Computed values

| Crystal | Symmetry | System | Method | Calculated smallest valence-to-conduction band gap at the same k-point [eV] | experiment |
|---|---|---|---|---|---|
| WSeTe | P-6m2 | - | r2SCAN+D3(BJ) | 0.617 | - |
| ZnBi2Te4 | - | sheet, +2.4% biaxial strain in its plane | HSE06@PBE | 1.390 | - |
| ZrS2 | - | sheet, +2% uniaxial strain along a shortest lattice vector | DFT (LDA) | 1.419 | - |
| alpha-MoTe2 | - | - | GW (G0W0@PBE) | 1.216 | smallest direct gap = 1.06 eV (roughly, as the A exciton's energy, at an unstated temperature, by spectroscopic ellipsometry, on exfoliated multilayer flakes) |
| Hf2InCsO6 | P4/mmm | - | HSE06@PBE | 1.677 | - |
| γ-P3N5 | Imm2 | at 6 GPa | HSE06@PBE | 4.653 | - |
| cubic perovskite SnBaO3 | - | - | GW (G0W0@PBEsol) | 2.531 | smallest direct gap = 3.5 eV (single crystal, onset of direct absorption, approximate, ellipsometry) |
| ordered GeS0.5Se0.5 | P2_1/m | -2.4% uniaxial strain along [100] | HSE06@PBE | 1.423 | unstrained GeS0.5Se0.5 (alloy, Pnma): smallest direct gap = 1.38 eV (polarised absorption and photoreflectance) |
| HfTiZr2O8 | P-42m | -1.5% uniaxial strain along [001] | DFT (PBE) | 3.367 | - |
| LuYO3 | R-3c | - | HSE06@PBE | 5.379 | - |
| Zr2BiKO6 | P4/mmm | - | HSE06@PBE | 4.164 | - |
| monoclinic InSe | C2/m | - | LDA (VWN) | 1.087 | InSe (layered): smallest direct gap = 1.42 eV (optical) |